Experimentally, PbCO3 (Pnma) has a band gap of 4.4 eV. DFT-PBE gives cerussite (lead carbonate) (Pnma, No. 62) a calculated band gap of 3.36 eV.

As measured, Bi4Si3O12 (I-43d) has a static permittivity of 13.3 (ceramic, sintered at 900 °C, loss given at 15 GHz). DFT (LDA) predicts that eulytine (bismuth orthosilicate) has a static dielectric constant of 16.1.

Experiment gives CrB2 (P6/mmm) a shear modulus of 175 GPa (single crystal, 300 K, rectangular parallelepiped resonance), a Young's modulus of 540 GPa, a Poisson's ratio of 0.206 (single crystal, 300 K, rectangular parallelepiped resonance), a C11 of 583.7 GPa (single crystal, 300 K, rectangular parallelepiped resonance), a C12 of 117.3 GPa (single crystal, 300 K, rectangular parallelepiped resonance) and a C13 of 119.7 GPa (single crystal, 300 K, rectangular parallelepiped resonance). r²SCAN+rVV10 gives AlB2-type chromium diboride an isotropic shear modulus of 202 GPa, an isotropic Young's modulus of 469 GPa, an isotropic Poisson's ratio of 0.163, an elastic constant C11 of 625 GPa, an elastic constant C12 of 92.3 GPa and an elastic constant C13 of 72.2 GPa.

Experiment gives CdTe (F-43m) an electronic permittivity of 7.2 (optical dielectric constant). DFT-r2SCAN gives zinc blende cadmium telluride (r2SCAN-D4 optimized structure) an electronic permittivity of 7.50.

Experimentally, Pd3P2S8 (P-3m1) has a = 6.836, c = 7.239 Å (diffraction). DFT-r2SCAN gives Pd3P2S8 (P-3m1) a lattice constant a of 7.071 Å and a lattice constant c of 7.313 Å.

Measurements on YbAgGe (P-62m) find a C11 of 61.8 GPa (hexagonal, single crystal, 4.2 K, zero field, ultrasonic phase comparison). AM05 predicts that YbAgGe (P-62m, No. 189) has an isotropic shear modulus of 38.3 GPa, an isotropic Young's modulus of 98.7 GPa, an isotropic Poisson's ratio of 0.288, an elastic constant C11 of 118 GPa, an elastic constant C12 of 48.1 GPa and an elastic constant C13 of 64.3 GPa.

HSE06+D3 predicts that bismoclite (bismuth oxychloride) (remark: the highest polar mode's) has a TO phonon at Γ of 501 cm⁻¹.

Measurements on BiVO2(SeO3)2 (P21/c) find a volume of 13.71 Å³/atom (293 K, diffraction). DFT-HSE06 gives BiVO2(SeO3)2 (P21/c, No. 14) (remark: it relaxed far from the starting structure) a volume of 14.5 Å³/atom.

Experiment gives HgIn2Te4 (I-4) a band gap of 0.86 eV (defect chalcopyrite, 298 K, structure assignment uncertain). r²SCAN+rVV10 with independent particles and HSE06's gap, where absorption reaches 1 per μm predicts that defect chalcopyrite HgIn2Te4 (I-4, No. 82) (based on the r²SCAN-rVV10 crystal structure) has a calculated optical gap of 1.36 eV.

Experiment gives PbCu2O2 (C2/c) a band gap of 1.7 eV (powder, optical measurement). DFT-HSE06 predicts that PbCu2O2 (C2/c, No. 15) (r2SCAN-optimized structure) has a calculated least direct gap of 1.72 eV.

As measured, Co (P63/mmc) has an ordered moment of 1.72 μB (for Co, 0 K, neutron diffraction). optB86b-vdW gives hcp cobalt (P63/mmc, No. 194) a spin moment of Co of 1.65 μB.

r²SCAN+rVV10 predicts that SrHI3O9 (P21/c, No. 14) has a calculated band gap of 3.61 eV.

vdW-DF3-opt2 gives Heusler Ni2HfAl (Fm-3m) a volume of 13.8 Å³/atom.

In the lab, YFe3 (R-3m) shows a = 5.133, c = 24.6 Å (PuNi3 type). DFT-r2SCAN gives YFe3 (R-3m) a lattice constant a of 5.188 Å and a lattice constant c of 24.366 Å.

PBE0 predicts that Ba2HgS5 (Pnma) has a formation energy of -1.32 eV/atom.

BLYP gives L12 uranium trialuminide a spin moment of U of 2.14 μB.

Experimentally, Si3N4 (Fd-3m) has a band gap of 5.05 eV (γ, spinel, direct). LAK predicts that gamma-silicon nitride (Fd-3m, No. 227) has a calculated least direct gap of 4.45 eV.

optB88-vdW gives TlInP2Se6 (P-1, No. 2) a calculated band gap of 1.21 eV.

PBE+U gives mercury chromium sulfide (Fd-3m, No. 227) a formation energy of -0.64 eV/atom.

DFT-HSE06 gives CaTe2O5 (P21/c, No. 14) a calculated least direct gap of 4.96 eV.

revPBE+D3 predicts that Ca2ZnSi2O7 (P-421m, No. 113) has an electronic permittivity of 3.04.

When SrMoO4 (I41/a) is measured, the formation enthalpy is -1548 kJ/mol (powder, 298.15 K, solution calorimetry). SCAN gives scheelite-type strontium molybdate a formation energy of -2.78 eV/atom.

In experiments on AgF (Fm-3m), the smallest direct gap is 4.63 eV (single crystal, direct transition at zone centre). DFT-HSE06 gives rock-salt AgF (Fm-3m) a calculated least direct gap of 3.07 eV.

In experiments on NiPS3 (C2/m), a = 5.812 Å (on the paper's own axes). DFT-r2SCAN predicts that nickel phosphorus trisulfide (C2/m, No. 12) has a lattice constant a of 5.830 Å, a lattice constant b of 10.098 Å, a lattice constant c of 6.906 Å and a cell angle β of 106.72 degrees.

vdW-DF2 gives CuV2S4 (Fd-3m, No. 227) a formation energy of -0.88 eV/atom.

r²SCAN+rVV10 gives o-Fe7C3 (Pnma, No. 62) a formation energy of 0.16 eV/atom.

In experiments on CsTmCdTe3 (Cmcm), a = 4.457, b = 16.824, c = 11.696 Å (293 K, diffraction, on the paper's own axes). DFT-PBE predicts that CsTmCdTe3 (Cmcm, No. 63) has a lattice constant a of 4.514 Å, a lattice constant b of 17.369 Å and a lattice constant c of 11.811 Å.

Measurements on Na3Sb (P63/mmc) find a formation enthalpy of -47.2 kcal/mol, or -0.512 eV/atom (Na3Bi type, 298 K). BLYP predicts that hexagonal Na3Sb (P63/mmc) has a formation energy of -0.54 eV/atom.

r²SCAN, corrected for spin-orbit coupling gives CsYHgSe3 (Cmcm) a formation energy of -1.47 eV/atom.

In experiments on TiRh (phase not stated), the formation enthalpy is -143 kJ/mol (calorimetry at 1400 K, high-temperature mixing calorimetry). BLYP gives tetragonal TiRh a formation energy of -0.77 eV/atom.

In experiments on Y2O3 (Ia-3), the band gap is 5.6 eV (cubic). G0W0@PBE predicts that cubic yttrium oxide (r2SCAN-optimized structure) has a calculated band gap of 5.96 eV.

Experiment gives CuAl2 (I4/mcm) a formation enthalpy of -9.75 kcal/mol, or -0.141 eV/atom (298 K). BEEF-vdW gives C16 copper dialuminide a formation energy of -0.13 eV/atom.